With r2SCAN linear response, mean field, we obtain for cubic ReBaO₃ (Pm3̄m) a molecular-field Néel point from a linear-response calculation of 1459 K.
With r2SCAN+U, we obtain for CdNi2O4 (I41/amd) a total magnetic moment per atom of 0.29 μ_B/atom.
With the RPA on formation and cohesion (on PBEsol's orbitals), we obtain for orthorhombic InY₂As (Cmcm) a cohesive energy E_coh from ACFDT-RPA of 4.40 eV/atom.
With PBE, we obtain for Cs4FeO4 (P42/n) a volume per atom of 27.4 Å³/atom.
With r2SCAN, we obtain for hexagonal K₃Bi₂P₃O₁₂ (P6₃/m) a total magnetic moment per atom of 0.00 μ_B/atom.
With a Pourbaix diagram (r2SCAN, with tabulated energies of ions and oxides), we obtain for RuRh4Ga5 (C2/m) (pH: 0, window: potential) an energy above the Pourbaix hull at pH = 0 and E = 0 V of 0.32 eV/atom, a fraction of atoms, not counting oxygen and hydrogen, that pass into solution or the gas phase at pH 0 and a potential of 0 V of 50 %, a V(O-containing solid products)/V(parent) at pH 0, E = 0 V of 0.0, a lower potential limit of aqueous stability at pH 0 of -1.00 V and a highest potential for aqueous stability at pH 0 of -0.34 V.
With r2SCAN, we obtain for orthorhombic ZnPdSc (Cmcm) a formation energy of -0.74 eV/atom.
Calculations on monoclinic SrNa₂P₄O₁₂ (C2) with HSE06 yield a calculated minimum direct band gap of 7.09 eV, a ρ of 2.52 g/cm^3 and an energy relative to competing phases of 28 meV/atom.
Calculations on monoclinic Ti₂Ni₂Cs₄O₉ (C2) with r2SCAN+U yield a largest site-resolved magnetic moment of 1.82 μ_B, a net magnetization of 0.00 T and a lowest energy among non-FM spin configurations, referenced to FM of -223 meV per magnetic atom.
With PBE, we obtain for hexagonal BeTiSi (P6₃/mmc) a formation energy of -0.54 eV/atom.
Calculations on hexagonal ZrMg (P6̄m2) with r2SCAN yield a formation energy of 0.09 eV/atom.
Calculations on monoclinic TcReBr₈ (P2) with r2SCAN+rVV10 yield a volume per atom of 28.3 Å³/atom.
Calculations on trigonal Li₂SiF₆ (P312) with PBE0 yield a volume per atom of 10.0 Å³/atom.
Calculations on tetragonal SnCo₂S₄ (I4̄2m) with r2SCAN yield a largest site-resolved magnetic moment of 2.21 μ_B, a net magnetization of 0.00 T and a lowest energy among non-FM spin configurations, referenced to FM of -145 meV per magnetic atom.
Calculations on orthorhombic Rb₃BO₃ (Cmcm) (spin polarization neglected) with PBE yield a volume per atom of 23.4 Å³/atom.
Calculations on orthorhombic NbRuK₂O₆ (Imma) with r2SCAN yield a largest site-resolved magnetic moment of 1.48 μ_B, a net magnetization of 0.00 T and a lowest energy among non-FM spin configurations, referenced to FM of -25.2 meV per magnetic atom.
Calculations on hexagonal Sc₂CAs (P6₃/mmc) with r2SCAN yield a ρ of 4.51 g/cm^3, an energy relative to competing phases of 121 meV/atom, an E_coh of 5.61 eV/atom and a density of states at the Fermi level of 0.24 per eV per atom.
With r2SCAN, we obtain for monoclinic TaLaBa₂O₆ (C2/m) a bulk elastic modulus of 131 GPa.
Calculations on tetragonal W₃P (I4̄) with r2SCAN yield a formation energy of -0.11 eV/atom.
With r2SCAN+rVV10, we obtain for orthorhombic V₂NiBr₆ (Pnnm) a volume per atom of 23.5 Å³/atom.
Calculations on orthorhombic NiAgCs₂F₆ (Pmma) with r2SCAN+U yield a total magnetic moment per atom of 0.00 μ_B/atom.
Calculations on monoclinic CdB₆O₁₀ (C2) with r2SCAN yield a volume per atom of 10.3 Å³/atom.
Calculations on tetragonal TlOF (P4/nmm) with PBE yield a ρ of 8.90 g/cm^3, an energy relative to competing phases of 57 meV/atom, an E_coh of 3.22 eV/atom and a density of states at the Fermi level of 0.06 per eV per atom. As measured, TlOF (cubic, I213) has a density of 9.9 g/cm³.
With PBE, we obtain for half-Heusler NiZrGe (F4̄3m) a total magnetic moment per atom of 0.00 μ_B/atom.
With the Hubbard-I limit (on PBEsol, with multiplets scaled to measurement), we obtain for CeNi5As3 (Cmcm) a valency of the f-element ion within the Hubbard-I approximation of 3 and an energy to transfer an electron from the valence band to the f shell (Hubbard-I) of 3.5 eV.
Calculations on monoclinic PH₂Cl (P2₁/c) with r2SCAN+D4 yield a total magnetic moment per atom of 0.00 μ_B/atom.
Calculations on orthorhombic TcLaNaO₄ (Aem2) with r2SCAN yield a total magnetic moment per atom of 0.00 μ_B/atom.
With r2SCAN+rVV10, we obtain for monoclinic BaGe₂S₅ (Cm) a formation energy of -0.97 eV/atom.
With r2SCAN, we obtain for Eu3As2O6 (R-3m) a formation energy of -2.39 eV/atom.
With r2SCAN, we obtain for rhombohedral Ni₂ThSi (R3̄m) a volume per atom of 16.5 Å³/atom.
With PBE, we obtain for double perovskite WFeCa₂O₆ a formation energy of -2.37 eV/atom.
Calculations on cubic Pt₃Ta (Pm3̄m) with PBE yield a bulk elastic modulus of 260 GPa.